* rock-salt hafnium(IV) carbide [Fm-3m]: vdW-DF3-opt2 elastic constant C33 539 GPa, elastic constant C44 171 GPa, elastic constant C66 171 GPa [experiment: C44 = 180 GPa]
* forsterite (Mg2SiO4) [Pnma]: vdW-DF2 elastic constant C33 298 GPa, elastic constant C44 72.4 GPa, elastic constant C66 55.0 GPa
* CsCl-type caesium iodide [Pm-3m]: optB88-vdW elastic constant C33 26.5 GPa, elastic constant C44 8.4 GPa, elastic constant C66 8.4 GPa [experiment: C44 = 6.2 GPa (cesium chloride, single crystal)]
* BaMn2P2 [I4/mmm]: LAK elastic constant C33 87.7 GPa, elastic constant C44 20.8 GPa, elastic constant C66 36.6 GPa
* Cu3SbSe4 [I-42m]: BEEF-vdW elastic constant C33 68.1 GPa, elastic constant C44 26.1 GPa, elastic constant C66 25.0 GPa
* dilithium tetraborate [I4_1cd]: AM05 elastic constant C33 37.6 GPa, elastic constant C44 52.8 GPa, elastic constant C66 55.1 GPa [experiment: C33 = 53.9 GPa (single crystal), C44 = 57.3 GPa (tetragonal), C66 = 46.4 GPa (tetragonal)]
* bismuth zinc oxyborate [Pba2]: PBE elastic constant C33 160 GPa, elastic constant C44 49.9 GPa, elastic constant C66 44.2 GPa
* alpha-beryllium dihydride: LDA elastic constant C33 100 GPa, elastic constant C44 34.5 GPa, elastic constant C66 28.3 GPa